Simulation summary

Na2Ga2GeSn (P-6m2)
functional: r2SCAN meta-GGA
reflectivity at 589 nm: 55.40 %
refractive index at 589 nm: 2.801
optical constant k at λ = 589 nm: 3.267
refractive index at 193 nm: 0.519
optical constant k at λ = 193 nm: 2.040

GdAgSe2 (I41md), at 1.5 GPa
functional: HSE06 hybrid DFT
calculated energy gap: 1.11 eV

K2CdGe (Cmcm), using the K2CdSn cell parameters
functional: r2SCAN meta-GGA
calculated energy gap: 0.26 eV

La5Si4 (C2/m)
functional: PET-OMAD-S (machine-learned potential)
volume per atom: 25.6 A^3/atom
observed: La5Si4 (P41212): volume = 27.78 Å³/atom (diffraction)

CaLaN (P4/nmm), using the BaLaN cell parameters
functional: optB88-vdW
calculated energy gap: 0.00 eV

CaHfS3 (R-3)
functional: r2SCAN meta-GGA
formation energy: -2.05 eV/atom

AlH2Br (C2/m)
functional: HSE06+D3
calculated energy gap: 5.65 eV

Ba2Pt2Pd2P3 (I-4m2), on the lattice of Ca2Pt2Pd2P3
functional: TASK
near-Fermi-level density of states (DOS, window half-width ≈ 0.2 eV): 0.404 states/eV per atom

orthorhombic SrCuO2, at 20 GPa
functional: WC
near-Fermi-level density of states (DOS, window half-width ≈ 0.2 eV): 0.161 states/eV per atom

antifluorite Rb2O, at 1 GPa
functional: DFT (PBEsol)
calculated energy gap: 1.60 eV

V3Pb (Cmcm)
functional: HSE06 hybrid DFT
volume per atom: 15.8 A^3/atom
observed: V3Pb (Pm-3n): volume = 15.04 Å³/atom (diffraction)

LaRu4Sb12 (Im-3)
functional: rev-vdW-DF2
formation energy: -0.23 eV/atom